compound, space group, functional, average volume per atom [Å^3/atom], lab value
Nb2BN, Cmcm, r²SCAN, 11.0, -
stibiotantalite (TaSbO4), -, r²SCAN, 13.6, TaSbO4 (Pnna): volume = 13.37 Å³/atom (diffraction)